We ran PBEsol on BaP2Pb2 (space group P-3m1, no. 164) and found that its softest optical mode frequency at q = 0 (negative if unstable) is 56.70 cm^-1.
In experiments on unstrained C (Fd-3m), the thermal conductivity is 2200 W/(m K) (300 K). In experiments on unstrained C (diamond, Fd-3m), the thermal conductivity is 19.5 W/(cm K) (300 K) and the thermal conductivity is 2000 W/(m K) (293 K). We ran PBEsol on cubic diamond (C) (under uniaxial strain of -0.8% in the [001] direction) and found that its softest optical mode frequency at q = 0 (negative if unstable) is 1312 cm^-1, its average κL at room temperature is 2424 W m⁻¹ K⁻¹, its phonon thermal conductivity κph in the plane normal to c at room temperature is 2433 W m⁻¹ K⁻¹, its κL along the c axis at room temperature is 2406 W m⁻¹ K⁻¹ and its orientation-averaged phonon thermal conductivity at room temperature for isotopically pure material is 3328 W m⁻¹ K⁻¹.